Simulation summary

Compound	Space group	System	Theory	Remark	Result	experiment
tetragonal CsSrH₂F	#123	-	SOGGA	without LO-TO splitting	highest zone-center phonon 1062 cm⁻¹	-
tetragonal beryllium cadmium selenide (BeCd₃Se₄)	#121	-	DFT-HSE06	-	calculated smallest direct gap 2.053 eV	-
tetragonal Zr-Ag compound Zr₅Ag	#123	-	DFT-HSE06	doubtful: it includes the strain energy of another functional's geometry	formation energy 0.00 eV per atom	-
WMoC	P-3m1	-	optB86b-vdW	-	density of states within about 0.2 eV of the Fermi level 0.492 states/eV per atom	-
cubic barium lutetium iron oxide (Ba₂LuFeO₆)	#225	-	LAK	not the ground state	volume 13.9 Å³ per atom	-
Sn4SiGe3	Pmm2	+4.5% shear strain between [001] and [100]	PET-MAD-S 1.6 (machine-learned potential)	-	lowest optical phonon at the zone centre (negative if imaginary) 39.21 cm⁻¹	-
tetragonal calcium gallium aluminum sulfide (CaGaAlS₄)	#125	-	PET-OMAD-S (machine-learned potential)	-	formation energy -1.28 eV per atom	-
Ga3AlN4	P-43m	+2.4% biaxial strain in the (001) plane, other dimensions held	DD-r²SCANH	-	calculated smallest direct gap 3.593 eV	Ga3AlN4 (alloy, P63mc): band gap 3.95 eV (film, 106 nm, 300 K, spectroscopic ellipsometry)
LiMgAs	F-43m	-	DFT-PBEsol	-	volume 19.4 Å³ per atom	-
monoclinic Au₂MgSiSe₂Te₂	#5	-	AM05	-	hole mass (harmonic mean over directions) 0.643 m_e	-
cubic Ti-Fe-Co-In compound TiFeCoIn	#216	-	DFT (LDA)	-	elastic constant C44 104.8 GPa; Poisson's ratio (Hill average) 0.298; longitudinal speed of sound in a polycrystal 6.129 km/s; transverse speed of sound in a polycrystal 3.289 km/s; elastic Debye temperature 466.7 K	-
orthorhombic tin silicide (SnSi₃)	#59	-	PET-OMAD-S (machine-learned potential)	without LO-TO splitting	highest zone-center phonon 481 cm⁻¹	-
monoclinic InAl₆Sb₃As₄	#12	at p = 4 GPa	MACE-MPA-0 (machine-learned potential)	-	volume 20.2 Å³ per atom	-
GeO2	Cc	-	DFT-r2SCAN	-	lowest optical phonon at the zone centre (negative if imaginary) 33.12 cm⁻¹; mean electronic relative permittivity 2.612; long-wavelength refractive index (mean over directions) 1.616	GeO2 (P42/mnm): electronic permittivity 4.1 (in the basal plane); GeO2 (amorphous): refractive index 1.607 (at 589 nm)
PtRhCuAl3	I4/mmm	-	DFT-PBEsol	-	density of states within about 0.4 eV of the Fermi level 0.381 states/eV per atom; highest zone-centre vibration of the computed cell 344.6 cm⁻¹	-
trigonal titanium nickel arsenide (TiNi₂As₂)	#164	-	DFT-PBEsol	-	volume 14.6 Å³ per atom	-